Simulation summary

PBEsol predicts that MgGa2GeO6 (R-3) has an atomic volume of 10.4 A^3/atom.
PBEsol gives SnHg2Zn3S6 (No. 5) a calculated density of 6.794 g/cc, a ⟨dNN⟩ of 2.539 Å, an a-axis length of 6.487 Å, a lattice constant b of 11.22 Å, a lattice parameter c of 6.468 Å and an angle between the a and c axes of the conventional cell of 109.4 degrees.
HSE06 predicts that V3Se (No. 121) (+4.5% axial strain along [001] at fixed cross-section) has a N(E) within ~0.4 eV of EF of 0.543 states/eV per atom.
MS2 gives dhcp Al (P63/mmc) (+1.5% biaxial strain in the (0001) plane) an atomic volume of 16.6 A^3/atom. As measured, unstrained Al (Fm-3m) has a volume of 16.41 Å³/atom (diffraction).
HSE06+D3 predicts that C4H8N2S2 (No. 15) (pressure: 6 GPa) (remark: doubtful) has a mh* (harmonic average over directions) of 2.429 m_e.
r2SCAN+D3(BJ)+SOC gives IrBiS (P213) (-3.6% uniaxial strain along [001]) an electron band mass of 0.70 m_e.
r2SCAN predicts that Ca3NiO4 (No. 167) has a calculated density of 3.849 g/cc, a ⟨dNN⟩ of 2.092 Å, an a-axis length of 7.110 Å, a lattice parameter c of 14.36 Å and a ⟨dNN⟩ (Ca site, 7-fold coordination) of 2.477 Å.
r2SCAN predicts that Sc2HfNiCu2Al3 (Ima2) has a calculated density of 6.131 g/cc, a ⟨dNN⟩ of 2.577 Å, an a-axis length of 7.036 Å, a lattice constant b of 11.92 Å and a lattice parameter c of 6.910 Å.
HSE06 predicts that CaPbSn2Te4 (No. 74) (ordered Imma structure with 62% unlike-atom pairs) has a calculated density of 6.236 g/cc, a ⟨dNN⟩ of 3.210 Å, an a-axis length of 9.070 Å, a lattice constant b of 12.85 Å and a lattice parameter c of 9.095 Å.
r2SCAN gives Cu3AsS2Se2 (No. 42) (+2.4% biaxial strain parallel to (100)) a N(E) within ~0.2 eV of EF of 0.231 states/eV per atom, an energy relative to the unstrained structure of 9.222 meV/atom and an average in-plane stress (tensile positive) of 3.124 GPa.
rMGGAC gives Al2OTe2 (No. 44) an electron band mass of 0.43 m_e.
PET-OMat-S (machine-learned potential) predicts that CsRb2MnO4 (I-42m) (remark: without LO-TO splitting) has a highest-frequency Γ mode without LO–TO splitting of 721 cm-1.